DFT results

optB88-vdW predicts that orthorhombic MnAg2BaS4 (I222, orthorhombic) has a DOS near EF (about ±0.2 eV) of 0.371 states/eV per atom, a spin polarisation in the vicinity of the Fermi level of 87.33 % and a largest atomic spin magnetic moment of 2.942 μ_B.
PBEsol gives orthorhombic MoNb2O8 (Cmm2, orthorhombic) a harmonic mean of the directional hole effective masses of 2.282 m₀ and a median energy of optical transitions of 4.881 eV.
HSE06 gives Mg7MnO8 (P4/mmm) (+1% uniaxial strain along [110], other dimensions held) a magnetization M of 0.31 μB per atom.
r²SCAN predicts that rhombohedral HfPbS3 (R3c, rhombohedral) has a harmonic mean of the directional hole effective masses of 0.683 m₀.
PBEsol gives BeMg3S2Se2 (R3m) a harmonic mean of the directional hole effective masses of 0.572 m₀.
PBEsol predicts that monoclinic Ge6SnS3Se4 (Cm, monoclinic) has a mean Ge-site bond distance (CN = 6) of 2.779 Å.
TASK gives orthorhombic Ga2SeTe2 (Imm2, orthorhombic) (uniaxial strain ε = +2.25% along [100]) (remark: doubtful) a conduction-band effective mass of 0.30 m₀.
GW (G0W0 from HSE06) gives monoclinic Na2Se5 (C2/m, monoclinic) a photon energy at which the absorption coefficient reaches 10 μm⁻¹ of 2.220 eV, an optical reflectance for 589 nm light of 34.72 %, a real part of the complex refractive index at 589 nm of 3.844, an extinction coefficient k at 589 nm of 0.295, a real part of the complex refractive index at 193 nm of 1.488 and an extinction coefficient k at 193 nm of 1.524.
PBEsol predicts that MnFeNi6 (P4/mmm) (at 4 GPa) has a ΔV/V0 of -1.809 %.
HSE06+D3 gives rhombohedral GaS (gallium monosulfide) (R-3m, rhombohedral) (under biaxial strain of +2% in the (10-10) plane) a lattice parameter c of 24.19 Å, a ρ_calc of 3.714 g/cm³, an average distance from each atom to its closest neighbor of 2.324 Å, a smallest first-neighbour distance of gallium of 2.324 Å, a longest Ga–X distance (X = first-shell neighbor) of 2.454 Å and a (10-10) out-of-plane strain of -0.938 %. When unstrained GaS (3-layer polytype, R-3m) is measured, a = 3.605, c = 23.45 Å (powder X-ray diffraction). When unstrained GaS (hexagonal, P63/mmc) is measured, the density is 3.75 g/cm³.
HSE06 predicts that monoclinic Zn2CdMgSe2S2 (Cm, monoclinic) has a bulk modulus K of 59 GPa.
PBEsol+DMFT predicts that HfTi2Se6 (C2/m) (-2.4% biaxial strain in the (001) plane) has a computed VBM–CBM gap of 0.00 eV.
r2SCAN+SOC predicts that tetragonal ZnLiPtPd (I4/mmm, tetragonal) has a DOS near EF (about ±0.2 eV) of 0.192 states/eV per atom.
HSE06+D3(BJ) predicts that Zr3SnSe6Te2 (P1) (at 3 GPa) has a computed VBM–CBM gap of 0.00 eV.
HSE06 gives Eu2Zn2GeSn (P-6m2) (remark: doubtful: it relaxed to a cell whose proportions differ from the given one's by over 8%; without LO-TO splitting) a highest optical phonon frequency at Γ of 215 cm⁻¹.
PBE0-1/3 predicts that Mg2HgZnSe3S (Cm) (at 4.5 GPa) has a computed minimum direct band gap of 3.660 eV.
r²SCAN predicts that tetragonal ordered In2.5Ga0.5Te4 (I-4, tetragonal) (under 1.5 GPa pressure) has a cell length a of 10.01 Å, a lattice parameter c of 8.859 Å, a ρ_calc of 6.233 g/cm³, an average distance from each atom to its closest neighbor of 2.813 Å, a smallest first-neighbour distance of tellurium of 2.687 Å and a longest Te–X distance (X = first-shell neighbor) of 3.195 Å.
PBEsol+D3(BJ) predicts that rock-salt sodium fluoride (Fm-3m, cubic) has a conduction-band effective mass of 0.55 m₀.
HSE06 gives tetragonal CdMgLi2Sb2 (P-4m2, tetragonal) a formation energy of -0.57 eV per atom.
PBEsol predicts that Zn4Hg3Se3Te4 (R3m) has a V/N of 28.3 A^3/atom.
LDA gives tetragonal GeTiO3 (P4mm, tetragonal) (under 16 GPa pressure) a computed minimum direct band gap of 2.203 eV.
TM predicts that Bi2Te3-type diindium tritelluride (R-3m, rhombohedral) has a computed VBM–CBM gap of 0.00 eV. Measurements on In2Te3 (α, F-43m) find a band gap of 1.2 eV (0 K).
PET-OMat-S (machine-learned potential) predicts that tetragonal Cr3Mo5 (P4/mmm, tetragonal) has a V/N of 14.3 A^3/atom.
r2SCAN+D3(BJ) predicts that rhombohedral Pd3SeS5 (R3, rhombohedral) (under biaxial strain of +2% in the (0001) plane) has a computed VBM–CBM gap of 0.00 eV.